Rh₂SrSe₆ [P-31m, no. 162] was studied in DFT (LDA), where its atomic volume equals 22.3 Å3/atom.
Within DFT-PBEsol, AlMg₈ [I4/mmm, no. 139] is found to have an atomic volume of 21.7 Å3/atom.
Within DFT-PBEsol, HfSn2 [P6422] is found to have an atomic volume of 21.7 Å3/atom.
Measurements on AuNb3 (Pm-3n) find a volume of 17.56 Å³/atom (diffraction). A15 AuNb₃ was studied in DFT-PBEsol, where its atomic volume equals 17.3 Å3/atom.
Ta9Cu [Cmmm] (at 1.5 GPa) was studied in DFT-PBEsol, where its atomic volume equals 17.0 Å3/atom.
Al₄CuNb₅ [P4/mmm, no. 123] (+1.6% isotropic strain within the (110) plane) was studied in DFT-PBEsol, where its atomic volume equals 16.1 Å3/atom.
Within DFT-PBEsol, LuIrAl [P-62m] (-3.6% biaxial strain in the (0001) plane) is found to have an atomic volume of 17.7 Å3/atom.
Within MACE-MPA-0 (machine-learned potential), Ag₃NiCo₂ [P3m1, no. 156] (+2% isotropic strain within the (0001) plane) is found to have an atomic volume of 15.1 Å3/atom.
Within DFT-PBEsol, ordered Sc₂MnFeSi₁.₅Ge₀.₅ [Pm, no. 6] (-3% isotropic strain within the (010) plane) is found to have an atomic volume of 14.8 Å3/atom.
Within optB88-vdW, SnHgAu₂SSe₃ [Cm, no. 8] is found to have an atomic volume of 27.7 Å3/atom.
Within PBEsol+U, PbCuDy [F-43m, no. 216] is found to have an atomic volume of 22.8 Å3/atom.
Within DFT (LDA), Hg₅Cu₄Mn [P4/mmm, no. 123] is found to have an atomic volume of 15.5 Å3/atom.
Within DFT-r2SCAN, Cu₃Sr₂O₅ [Cmmm, no. 65] is found to have an atomic volume of 13.2 Å3/atom.
In5AlP5Sb [P3m1] (-1% uniaxial strain along [1-100]) was studied in DFT-r2SCAN, where its atomic volume equals 26.1 Å3/atom.
Within DFT-r2SCAN, CuMn₄V₅ [P4/mmm, no. 123] is found to have an atomic volume of 11.8 Å3/atom.
RhHf₃ [Pm-3n, no. 223] was studied in DFT (LDA), where its atomic volume equals 18.3 Å3/atom.